Computed values

Within PET-OMAD-S (machine-learned potential), LaTi3Si4 (Pm) is found to have a shear modulus (Hill average) of 53.65 GPa, a Young's modulus (Hill average) of 136.4 GPa and a Poisson's ratio (Hill average) of 0.272.
Within PET-OMAD-S (machine-learned potential), Al2Ga2PSb3 (Amm2) is found to have a shear modulus (Hill average) of 28.65 GPa, a Young's modulus (Hill average) of 73.39 GPa, a highest zone-centre vibration of the computed cell of 347.5 cm⁻¹, an energy of mixing from Ga4PSb3 and Al4PSb3 in the Amm2 structure of 5.690 meV/atom, a Poisson's ratio (Hill average) of 0.281 and a Vickers hardness (empirical estimate) of 4.327 GPa.
rhombohedral Fe₂Ni₃ (R-3m, rhombohedral) was studied in MEAM (force field), where its shear modulus (Hill average) equals 67.96 GPa, its Young's modulus (Hill average) equals 181.1 GPa and its Poisson's ratio (Hill average) equals 0.332.
Within PET-MAD-S 1.6+D3(BJ) (machine-learned potential), Sb2SSeTe (R3m) is found to have a shear modulus (Hill average) of 19.70 GPa, a Young's modulus (Hill average) of 50.21 GPa, an elastic constant C11 of 76.95 GPa, an elastic constant C12 of 26.77 GPa, an elastic constant C13 of 24.26 GPa and an elastic constant C33 of 43.18 GPa.
Within PET-MAD-S 1.6 (machine-learned potential), rhombohedral Au₆Cu (R-3m, rhombohedral) is found to have a shear modulus (Hill average) of 23.82 GPa, a Young's modulus (Hill average) of 67.11 GPa, an elastic constant C11 of 159.0 GPa, an elastic constant C12 of 109.0 GPa, an elastic constant C13 of 101.7 GPa and an elastic constant C33 of 160.6 GPa.
Within SevenNet-l3i5+D3(BJ) (machine-learned potential), cubic Sr₄SeS₃ (Pm-3m, cubic) is found to have a shear modulus (Hill average) of 26.86 GPa, a Young's modulus (Hill average) of 68.42 GPa, a highest zone-centre vibration of the computed cell of 192.3 cm⁻¹, an energy of mixing from SrS and SrSe in the Fm-3m structure of 10.21 meV/atom, a Poisson's ratio (Hill average) of 0.274 and a longitudinal speed of sound in a polycrystal of 4.678 km/s.
monoclinic MgCdZnO₃ (Cm, monoclinic) was studied in MACE-MPA-0 (machine-learned potential), where its shear modulus (Hill average) equals 30.90 GPa and its Young's modulus (Hill average) equals 84.18 GPa.
trigonal RuCoNiAl₃ (P3m1, trigonal) was studied in MACE-MPA-0 (machine-learned potential), where its shear modulus (Hill average) equals 85.54 GPa, its Young's modulus (Hill average) equals 221.9 GPa, its elastic constant C11 equals 316.8 GPa, its elastic constant C12 equals 127.0 GPa, its elastic constant C13 equals 101.7 GPa and its elastic constant C33 equals 345.9 GPa.
orthorhombic Ga₄AlP₅ (Imm2, orthorhombic) was studied in SevenNet-l3i5 (machine-learned potential), where its shear modulus (Hill average) equals 39.51 GPa, its Young's modulus (Hill average) equals 101.0 GPa, its Poisson's ratio (Hill average) equals 0.279 and its Vickers hardness (empirical estimate) equals 5.966 GPa.
trigonal HfTa₂C₃ (P-3m1, trigonal) was studied in MACE-MPA-0 (machine-learned potential), where its shear modulus (Hill average) equals 227.4 GPa, its Young's modulus (Hill average) equals 561.6 GPa, its elastic constant C11 equals 640.8 GPa, its elastic constant C12 equals 193.5 GPa, its elastic constant C13 equals 217.8 GPa and its elastic constant C33 equals 638.0 GPa.
Cd4TeSe3 (P-43m) was studied in MACE-MPA-0 (machine-learned potential), where its shear modulus (Hill average) equals 13.22 GPa, its Young's modulus (Hill average) equals 35.51 GPa, its energy of mixing from CdTe and CdSe in the F-43m structure equals 14.61 meV/atom, its Poisson's ratio (Hill average) equals 0.343, its longitudinal speed of sound in a polycrystal equals 3.225 km/s and its transverse speed of sound in a polycrystal equals 1.577 km/s.
orthorhombic Fe₂CoNi₂ (Imm2, orthorhombic) was studied in EAM (force field), where its shear modulus (Hill average) equals 52.74 GPa, its Young's modulus (Hill average) equals 141.4 GPa, its highest zone-centre vibration of the computed cell equals 288.1 cm⁻¹, its Poisson's ratio (Hill average) equals 0.341, its longitudinal speed of sound in a polycrystal equals 5.066 km/s and its transverse speed of sound in a polycrystal equals 2.490 km/s.
InCu3O2 (R-3m) was studied in SevenNet-0 (machine-learned potential) (remark: doubtful: it relaxed to a cell whose proportions differ from the given one's by over 8%), where its shear modulus (Hill average) equals 14.80 GPa, its Young's modulus (Hill average) equals 41.70 GPa, its elastic constant C11 equals 100.7 GPa, its elastic constant C12 equals 57.69 GPa, its elastic constant C13 equals 61.30 GPa and its elastic constant C33 equals 132.1 GPa.
WMoSi4 (C2/m) was studied in SevenNet-l3i5 (machine-learned potential), where its shear modulus (Hill average) equals 97.61 GPa and its Young's modulus (Hill average) equals 253.9 GPa.
Within PET-OMAD-S+D3(BJ) (machine-learned potential), monoclinic CdZnCl₄ (C2/m, monoclinic) is found to have a shear modulus (Hill average) of 13.78 GPa and a Young's modulus (Hill average) of 35.54 GPa.
Within r2SCAN, Si is found to have a shear modulus (Hill average) of 68.22 GPa, a Young's modulus (Hill average) of 165.6 GPa, an elastic constant C11 of 167.1 GPa, an elastic constant C12 of 61.17 GPa, an elastic constant C44 of 80.82 GPa and a Poisson's ratio (Hill average) of 0.214. Measurements on Si (Fd-3m) find a shear modulus of 63.7 GPa (300 K), a Young's modulus of 160 GPa (diamond), a C11 of 167 GPa, a C12 of 63.9 GPa (diamond, 300 K), a C44 of 79.2 GPa (cubic, single crystal, 298 K) and a Poisson's ratio of 0.28 (diamond cubic, 300 K, (100) orientation).
rhombohedral Zn₄Hf₃ZrO₁₂ (R3, rhombohedral) was studied in SevenNet-l3i5 (machine-learned potential), where its shear modulus (Hill average) equals 68.57 GPa, its Young's modulus (Hill average) equals 177.6 GPa, its highest zone-centre vibration of the computed cell equals 722.2 cm⁻¹, its energy of mixing from ZnZrO3 and ZnHfO3 in the R3c structure equals 0.397 meV/atom, its Poisson's ratio (Hill average) equals 0.295 and its longitudinal speed of sound in a polycrystal equals 5.611 km/s.
rhombohedral Cd₅S₂SeTe₂ (R3m, rhombohedral) was studied in SevenNet-l3i5 (machine-learned potential), where its shear modulus (Hill average) equals 13.60 GPa, its Young's modulus (Hill average) equals 36.75 GPa, its elastic constant C11 equals 62.59 GPa, its elastic constant C12 equals 32.82 GPa, its elastic constant C13 equals 27.72 GPa and its elastic constant C33 equals 68.26 GPa.
Within PBEsol+D3(BJ), trigonal Ga₄TeSeS₂ (P3m1, trigonal) is found to have a shear modulus (Hill average) of 25.90 GPa, a Young's modulus (Hill average) of 63.98 GPa, a highest zone-centre vibration of the computed cell of 338.7 cm⁻¹ and a Poisson's ratio (Hill average) of 0.235.
Within SevenNet-0 (machine-learned potential), Na8TiSiO8 (P1) is found to have a shear modulus (Hill average) of 26.87 GPa, a Young's modulus (Hill average) of 68.60 GPa, a highest zone-centre vibration of the computed cell of 876.1 cm⁻¹, an energy of mixing from Na4SiO4 and Na4TiO4 in the P-1 structure of 3.918 meV/atom, a Poisson's ratio (Hill average) of 0.277 and a longitudinal speed of sound in a polycrystal of 5.812 km/s.
IrNiSi2 (Pmn21) was studied in MACE-MPA-0 (machine-learned potential), where its shear modulus (Hill average) equals 86.69 GPa, its Young's modulus (Hill average) equals 225.9 GPa, its Poisson's ratio (Hill average) equals 0.303, its longitudinal speed of sound in a polycrystal equals 5.688 km/s, its transverse speed of sound in a polycrystal equals 3.024 km/s and its elastic Debye temperature equals 423.0 K.
trigonal In₉Al₂GaSe₁₂ (P31m, trigonal) was studied in MACE-MPA-0+D3(BJ) (machine-learned potential), where its shear modulus (Hill average) equals 15.66 GPa, its Young's modulus (Hill average) equals 40.20 GPa, its highest zone-centre vibration of the computed cell equals 334.6 cm⁻¹ and its energy of mixing from In3GaSe4 and In3AlSe4 in the P3m1 structure equals -2.993 meV/atom.
trigonal Ga₃Al₃As₃Sb₂P (P31m, trigonal) was studied in MACE-MPA-0+D3(BJ) (machine-learned potential), where its shear modulus (Hill average) equals 33.93 GPa, its Young's modulus (Hill average) equals 88.51 GPa, its highest zone-centre vibration of the computed cell equals 388.2 cm⁻¹, its energy of mixing from GaAlAsSb and GaAlAsP in the P3m1 structure equals -10.16 meV/atom, its Poisson's ratio (Hill average) equals 0.304 and its Vickers hardness (empirical estimate) equals 5.124 GPa.
Within MACE-MPA-0 (machine-learned potential), NbVO5 (Cc) is found to have a shear modulus (Hill average) of 54.18 GPa and a Young's modulus (Hill average) of 136.5 GPa.
orthorhombic LiB₂C₄ (Amm2, orthorhombic) was studied in PET-OMAD-S (machine-learned potential), where its shear modulus (Hill average) equals 77.30 GPa and its Young's modulus (Hill average) equals 188.5 GPa.
Within PET-MAD-S 1.6 (machine-learned potential), BaSrSi4 (C2221) is found to have a shear modulus (Hill average) of 30.68 GPa, a Young's modulus (Hill average) of 77.84 GPa, an energy of mixing from BaSi2 and SrSi2 in the P4332 structure of 1.808 meV/atom, a Poisson's ratio (Hill average) of 0.269, a longitudinal speed of sound in a polycrystal of 5.025 km/s and a transverse speed of sound in a polycrystal of 2.826 km/s.
Within LDA, GaAs is found to have a shear modulus (Hill average) of 45.60 GPa, a Young's modulus (Hill average) of 113.7 GPa, an elastic constant C11 of 116.7 GPa, an elastic constant C12 of 53.51 GPa, an elastic constant C44 of 58.33 GPa and a Poisson's ratio (Hill average) of 0.246. Experiment gives GaAs (F-43m) a shear modulus of 46.6 GPa, a Young's modulus of 124 GPa, a C11 of 118.77 GPa (β-ZnS type, single crystal, 298 K), a C12 of 53.72 GPa (single crystal, 300 K), a C44 of 59.6 GPa (cubic, 298 K) and a Poisson's ratio of 0.244 (isotropic average of measured elastic constants).
Within MACE-MPA-0 (machine-learned potential), monoclinic GdAl₂GaO₆ (Cm, monoclinic) is found to have a shear modulus (Hill average) of 53.29 GPa, a Young's modulus (Hill average) of 142.2 GPa, a highest zone-centre vibration of the computed cell of 770.0 cm⁻¹, a Poisson's ratio (Hill average) of 0.334, a longitudinal speed of sound in a polycrystal of 6.385 km/s and a transverse speed of sound in a polycrystal of 3.187 km/s.
Within PBEsol, tetragonal In₅P₄Sb (I-4m2, tetragonal) is found to have a shear modulus (Hill average) of 28.00 GPa, a Young's modulus (Hill average) of 72.69 GPa, an elastic constant C11 of 104.1 GPa, an elastic constant C12 of 30.04 GPa, an elastic constant C13 of 47.07 GPa and an elastic constant C33 of 83.41 GPa.
Within PBE, tetragonal TiV₂MoO₁₀ (P4mm, tetragonal) is found to have a shear modulus (Hill average) of 26.60 GPa, a Young's modulus (Hill average) of 66.15 GPa, an elastic constant C11 of 175.4 GPa and an elastic constant C12 of 43.62 GPa.
rhombohedral BiSbSe₂Te (R3m, rhombohedral) was studied in PET-OMat-S+D3(BJ) (machine-learned potential), where its shear modulus (Hill average) equals 16.68 GPa, its Young's modulus (Hill average) equals 42.44 GPa, its elastic constant C11 equals 65.16 GPa, its elastic constant C12 equals 20.27 GPa, its elastic constant C13 equals 22.57 GPa and its elastic constant C33 equals 32.75 GPa.
Within PBEsol, tetragonal Na₂Se (I4/mmm, tetragonal) is found to have a shear modulus (Hill average) of 15.20 GPa and a Young's modulus (Hill average) of 38.00 GPa.